{"compound": "Ga2S3", "space_group": "Cmc21", "method": "r²SCAN", "magnetic moment per atom [Bohr magnetons per atom]": 0.0}
{"compound": "CaO13Si3Y4", "space_group": "P63", "method": "r²SCAN", "theoretical Eg [eV]": 5.5}
{"compound": "K2NiF4-type La2NiO4", "method": "constrained RPA (on PBEsol's bands without spin)", "cRPA Hubbard U for the frontier d bands [eV]": 4.1, "Hund's exchange JH of the frontier d bands from constrained RPA [eV]": 0.51, "cRPA U/W ratio of the frontier d bands": 0.94, "ratio of the intersite electron-transfer energy cost to the hopping-induced orbital broadening": 3.03}
{"compound": "AsCu4Te3", "space_group": "Cmm2", "method": "GGA-PBEsol", "mean atomic volume [Å^3/atom]": 21}
{"compound": "FeO2Rb2", "space_group": "I4/mmm", "method": "r²SCAN", "mean atomic volume [Å^3/atom]": 23}
{"compound": "Cu5Sb3Sr", "space_group": "Cmcm", "method": "r²SCAN", "mean atomic volume [Å^3/atom]": 20}
{"compound": "F7FeHfRb", "space_group": "Amm2", "method": "r²SCAN", "mean atomic volume [Å^3/atom]": 15}
{"compound": "Ir2K3O9Y", "space_group": "P63/mmc", "method": "r²SCAN", "formation energy from the elements [eV per atom]": -1.7}
{"compound": "MnO", "space_group": "Cmc21", "system": "transition: Néel", "method": "r²SCAN+U fit to orders", "Néel temperature in the mean-field approximation from a fit to the energies of magnetic configurations [K]": 410, "paramagnetic Curie temperature θp by total-energy mapping of magnetic orders [K]": -1083, "magnon band width W_mag (fit to spin configurations) [meV]": 76, "magnon velocity vm by energy-mapping analysis [km s⁻¹]": 16.0, "experimental value": "MnO (fcc, Fm-3m): Curie-Weiss temperature = -610 K"}
{"compound": "BiCaK", "space_group": "P4/nmm", "method": "HSE", "mean atomic volume [Å^3/atom]": 41}
{"compound": "Ga3NU5", "space_group": "P63/mcm", "system": "NSP calculation", "method": "r²SCAN", "formation energy from the elements [eV per atom]": -0.2}
{"compound": "CrF5In", "space_group": "C2/c", "method": "r²SCAN+U+rVV10", "formation energy from the elements [eV per atom]": -2.7}
{"compound": "O4SiVZn", "space_group": "Imma", "method": "r²SCAN", "site magnetic moment (max.) [Bohr magnetons]": 2.09, "net magnetization [T]": 0.00, "min(E_non-FM) − EFM [meV per magnetic atom]": -277}
{"compound": "B2 AlPd", "space_group": "Pm-3m", "method": "r²SCAN", "magnetic moment per atom [Bohr magnetons per atom]": 0.0}
{"compound": "HgO6PbSrW", "space_group": "R3", "method": "r²SCAN", "clamped-ion permittivity ε∞ computed with the r2SCAN functional": 5.26}
{"compound": "Cr3O8Os", "space_group": "Pmmm", "method": "r²SCAN", "mean atomic volume [Å^3/atom]": 10}
{"compound": "NaOH·2H2O", "space_group": "P-1", "method": "r²SCAN+rVV10", "mean atomic volume [Å^3/atom]": 8}
{"compound": "BeP2N4", "space_group": "Fd-3m", "method": "GGA-PBE", "mean atomic volume [Å^3/atom]": 8}
{"compound": "Br6GdNa3", "space_group": "R-3", "method": "r²SCAN", "formation energy from the elements [eV per atom]": -1.9}
{"compound": "BNbOs", "space_group": "Pnma", "method": "GGA-PBE", "mean atomic volume [Å^3/atom]": 13}
{"compound": "BaO2", "space_group": "Cmcm", "method": "r²SCAN+rVV10", "mean atomic volume [Å^3/atom]": 17, "experimental value": "BaO2 (I4/mmm): volume = 16.52 Å³/atom (diffraction)"}
{"compound": "SrRh2Cu3", "space_group": "P6/mmm", "method": "r²SCAN", "formation energy from the elements [eV per atom]": -0.1}
{"compound": "SV", "space_group": "P63/mmc", "method": "r²SCAN+rVV10", "formation energy from the elements [eV per atom]": -1.3, "experimental value": "formation enthalpy = -188 kJ/mol, or -0.974 eV/atom (B8, 298 K)"}
{"compound": "Co2Pd2Re", "space_group": "P63/mmc", "method": "r²SCAN", "crystallographic density Dx [g cm⁻³]": 12.79, "formation energy ΔEcp relative to the most competing phases [meV atom⁻¹]": 91, "cohesive energy (E_coh) [eV per atom]": 4.98, "DOS at EF [per eV per atom]": 0.58}
{"compound": "Cs2(OH)2·H2O", "space_group": "C2", "method": "r²SCAN", "mean atomic volume [Å^3/atom]": 16}
{"compound": "Sr2CuIrO6", "space_group": "I4/m", "method": "GGA-PBEsol", "site magnetic moment (max.) [Bohr magnetons]": 0.87, "net magnetization [T]": 0.00, "unsigned degree of spin polarisation at EF [%]": 0.0, "min(E_non-FM) − EFM [meV per magnetic atom]": -14}
{"compound": "orthorhombic CaO3Zr", "space_group": "Pnma", "method": "diffusion Monte Carlo on cohesion (with LDA's fixed nodes)", "atomisation energy per atom calculated with diffusion QMC [eV per atom]": 6.88}
{"compound": "Lu2O5Os", "space_group": "C2/m", "method": "r²SCAN", "mean atomic volume [Å^3/atom]": 13}
{"compound": "F6KRb2Sc", "space_group": "P21/c", "method": "r²SCAN", "magnetic moment per atom [Bohr magnetons per atom]": 0.0}
{"compound": "HLiS", "space_group": "Ama2", "method": "r²SCAN", "theoretical Eg [eV]": 3.9}
{"compound": "Al2OZr6", "space_group": "Fm-3m", "method": "r²SCAN", "theoretical Eg [eV]": 0.0}
{"compound": "K2CuVSe4", "space_group": "Fddd", "method": "r²SCAN+rVV10", "magnetic moment per atom [Bohr magnetons per atom]": 0.0}